Compound & Symmetry & Case & Method & Remark & Result & measured \\
\hline
wurtzite GaP & P6$_{3}$mc, hexagonal & at 6 GPa & SCAN+rVV10 & - & calculated electronic band gap 1.65 eV & GaP (P63mc): band gap = 2.19 eV (nanostructure, film, 10 K, photoluminescence excitation) \\
C3H9Br2ITe & C2/c & - & BEEF-vdW & doubtful & reciprocal of the direction-averaged inverse hole effective mass 5.710 m₀ & - \\
Ag1 Hg1 Li1 S3 Sn1 Te1 & Cc, monoclinic & - & PET-OMat-S (machine-learned potential) & - & Hill-averaged shear modulus G$_{H}$ 11.97 GPa; E$_{Hill}$ 31.76 GPa; highest Γ-point phonon frequency of the simulation cell 398.7 cm⁻¹; total energy with respect to the P1-ordered phase 54.32 meV/atom; Poisson's ratio ν$_{H}$ in the Hill approximation 0.327; longitudinal acoustic velocity (polycrystalline average) 3.016 km/s & - \\
Ag2 Ca1 Ge1 & Fm$\bar{3}$m, cubic & - & HSEsol & - & V/N 19.3 Å^3/atom & - \\
Ca2N2S & C2/c & - & r2SCAN meta-GGA & - & V/N 17.5 Å^3/atom & - \\
Ti15Al6Bi2As & Fmmm & - & r2SCAN meta-GGA & - & near-Fermi-level density of states (DOS, window half-width ≈ 0.4 eV) 0.815 states/eV per atom & - \\
Hf2NiCu3AlGa & P3m1 & at 5 GPa & DFT-LDA & - & near-Fermi-level density of states (DOS, window half-width ≈ 0.4 eV) 0.421 states/eV per atom & - \\
C1 Si2 Ti2 V2 & Cm, monoclinic & at 3 GPa & MS1 & - & near-Fermi-level density of states (DOS, window half-width ≈ 0.2 eV) 0.589 states/eV per atom & - \\